HP-Bi2O3; HSE06; calculated VBM–CBM gap 2.6 eV; vs experiment: Bi2O3 (phase not stated): band gap = 2.8 eV (n-type electrode)
tetragonal Cu3AsS4; r2SCAN; enthalpy of formation -0.3 eV atom⁻¹; vs experiment: Cu3AsS4 (Pmn21): formation enthalpy = -172.2 kJ/mol (powder, 298 K, EMF)